Simulation summary

DFT (PBEsol) gives zircon-type ErVO4 a bulk modulus of 147 GPa. As measured, it has a bulk modulus of 134 GPa (single crystal, single-crystal XRD in helium).